PbCu2O2 (C2/c), neutral Cu vacancy, Cu-rich
functional: r²SCAN
defect formation energy: 0.94 eV

lutetium tantalum nitride (LuTaN) (P4/nmm, No. 129), NM calculation
functional: r²SCAN
formation energy: -1.33 eV atom⁻¹

NaBiF6 (No. 148)
functional: DD-r2SCANH with spin-orbit coupling
calculated electronic band gap: 8.97 eV

NaTl2IrF6 (Fm-3m)
functional: HSE06, on r2SCAN's cells
pressure coefficient of the HSE06 band gap: 38.4 meV per GPa

intermetallic Y$_{2}$RuGa$_{3}$ (Cmcm, No. 63)
functional: r²SCAN
density ρ: 7.27 g/cm^3
energy above the lowest-energy combination of other phases: 77 meV per atom
cohesive energy: 4.48 eV atom⁻¹
density of states at the Fermi level: 0.59 per eV per atom

ilmenite sodium niobium oxide
functional: G0W0 from r2SCAN
minimum direct G0W0 band gap (r2SCAN starting point): 6.31 eV
lowest direct bandgap relative to the fundamental bandgap (one-shot GW from r2SCAN): 0.00 eV
measured: NaNbO3 (Pbcm): smallest direct gap = 4.45 eV (295 K, spectroscopic ellipsometry)

VSbO4 (P-421m)
functional: r2SCAN+U
density ρ: 5.94 g/cm^3
measured: VSbO4 (P42/mnm): density = 5980 kg/m³

neodymium platinum antimonide (NdPtSb) (P6$_{3}$mc, No. 186)
functional: GGA-PBE
mean atomic volume: 24.6 Å³ per atom

cesium silver sulfide (CsAg$_{3}$S$_{2}$) (C2/m, No. 12)
functional: DD-RSH-CAM with spin-orbit coupling
calculated electronic band gap: 1.73 eV

Li8IrO6 (R-3)
functional: r²SCAN
density ρ: 4.57 g/cm^3
energy above the lowest-energy combination of other phases: 13 meV per atom
cohesive energy: 4.26 eV atom⁻¹

sodium manganese telluride (Na$_{2}$MnTe$_{2}$) (P3m1, No. 156)
functional: r²SCAN
site magnetic moment (max.): 4.47 μB
saturation magnetisation μ_0M_s: 0.00 T
energy by which FM order is favored over the best competing order: -23.9 meV per magnetic atom

sodium indium bromide (NaIn$_{4}$Br$_{5}$) (Amm2, No. 38)
functional: G0W0 with the Wannier-Mott model (from r2SCAN)
remark: with the binding by the Wannier-Mott model
calculated optical band gap (G0W0-BSE): 2.57 eV